DFT results

When In3GaP4 (P1, #1) is calculated with GGA-PBE, the computed electronic band gap is 0.5 eV. Measurements on In0.75Ga0.25P (P63mc) find a band gap of 1.6 eV (nanostructure, 10 K, photoluminescence assigned to band-to-band emission). We ran GLLB-SC on Cd2SeTe (P3m1, #156) and found that its computed electronic band gap is 0.8 eV. We ran HSE06@PBE on GaAlAsP (010) (Cm, #8) (film thickness 11.8 Å) and found that its computed electronic band gap is 1.8 eV. When TiPtNiAl3 (Amm2) is calculated with WC, the computed electronic band gap is 0.0 eV. When TaNb2Si6 (C222, #21) is calculated with DFT-LDA, the computed electronic band gap is 0.0 eV. When the (001) surface of indium(II) selenide (InSe) (Pnnm, #58) (film thickness 8.3 Å) is calculated with GGA-PBEsol (remark: doubtful), the computed electronic band gap is 1.1 eV. When bulk InSe (phase not stated) is measured, the band gap is 1.25 eV. When LaSbTe (100) (P4/nmm, #129) (film thickness 8.8 Å) is calculated with GGA-PBEsol, the computed electronic band gap is 0.2 eV. When the (010) surface of alumotantite (aluminum orthotantalate) (film thickness 11.3 Å) is calculated with HSE06@PBE, the computed electronic band gap is 5.3 eV. When a sheet of GeBi2Te4 (R-3m, #166) (layer count 2) is calculated with LDA (VWN), the computed electronic band gap is 0.6 eV. Measurements on bulk GeBi2Te4 (R-3m) find a band gap of 0.18 eV. When In2AlP2As (11-20) (P3m1, #156) (film thickness 6.2 Å) is calculated with PBEsol+D3, the computed electronic band gap is 0.6 eV. We ran GGA-PBEsol on TiCrSe2 (11-20) (P-3m1, #164) (film thickness 3.6 Å) and found that its computed electronic band gap is 0.0 eV. We ran PBE+D3(BJ) on Cd5SSe4 (100) (Imm2, #44) (film thickness 8.7 Å) and found that its computed electronic band gap is 1.6 eV. We ran WC on Ga5As2Sb3 (100) (Imm2, #44) (film thickness 4.2 Å) and found that its computed electronic band gap is 1.2 eV. We ran HSE06@PBE on carbon (C) (R-3, #148) and found that its computed electronic band gap is 4.7 eV. In experiments on C (phase not stated), the band gap is 5.4 eV. When a sheet of 2H-gallium monosulfide (layer count 3) is calculated with PBE+D3(BJ), the computed electronic band gap is 1.9 eV. Experiment gives GaS (2H hexagonal, P63/mmc) a band gap of 2.7 eV (few layers, 5 layers, spectroscopic imaging ellipsometry). When Ga3Al2As2Sb3 (010) (Cm, #8) (film thickness 8.4 Å) is calculated with DFT-LDA, the computed electronic band gap is 0.8 eV. We ran r²SCAN on the (11-20) surface of cadmium metagermanate (CdGeO3) (R-3c, #167) (film thickness 7.9 Å) and found that its computed electronic band gap is 1.5 eV. We ran PBE0@PBE on Mg2CdO3 (110) (I4/mmm, #139) (film thickness 8.9 Å) and found that its computed electronic band gap is 3.6 eV. When the (11-20) surface of PbSiGe2 (R3m) (10.6 Å film) is calculated with DFT-LDA, the computed electronic band gap is 0.0 eV. When the (010) surface of HfTiO4 (P21212) (5.1 Å film) is calculated with rVV10, the computed electronic band gap is 2.8 eV. Measurements on HfTiO4 (orthorhombic, Pbcn) find an optical gap of 3.42 eV (nanostructure, nanocrystalline sputtered film, allowed indirect transition, optical transmission). We ran GGA-PBE on hcp palladium (10-10) (P63/mmc, #194) (film thickness 9.6 Å) and found that its computed electronic band gap is 0.0 eV. Experiment gives bulk Pd (phase not stated) a band gap of 0 eV (a metal, no gap). When t-hafnium(IV) oxide (100) (film thickness 7.1 Å) is calculated with HSE06@PBE, the computed electronic band gap is 5.5 eV. As measured, bulk HfO2 (phase not stated) has a band gap of 5.65 eV (indirect). We ran GGA-PBEsol on MgInPO5 (P21/c) and found that its computed electronic band gap is 2.9 eV. We ran GGA-PBEsol on Au3Ag2 (001) (Immm, #71) (film thickness 14.3 Å) and found that its computed electronic band gap is 0.0 eV. We ran PBE+D2 on a sheet of tetragonal FeTe (P4/nmm) (2 layers) and found that its computed electronic band gap is 0.0 eV. We ran HSE06@PBE on Ga2Al5PAs6 (Cm, #8) and found that its computed electronic band gap is 2.1 eV. We ran HSE06@PBE on Zn6SeTe5 (P1) and found that its computed electronic band gap is 2.0 eV. When Bi4S3Te3 (C2/m, #12) is calculated with DFT-LDA, the computed electronic band gap is 0.0 eV. In experiments on Bi2Te1.5S1.5 (alloy, R-3m), the band gap is 0.2 eV (ARPES at 10-80 K). When Ca2Au2Pb (100) (P4/mbm, #127) (film thickness 7.8 Å) is calculated with DFT-LDA, the computed electronic band gap is 0.0 eV. When Ta4NbMo3C6 (Pm, #6) is calculated with GGA-PBE, the computed electronic band gap is 0.0 eV. When MoWO6 (P4mm, #99) is calculated with GGA-PBEsol, the computed electronic band gap is 0.1 eV. When Ni3In2Bi2 (001) (C2/m, #12) (film thickness 10.5 Å) is calculated with GGA-PBE, the computed electronic band gap is 0.0 eV.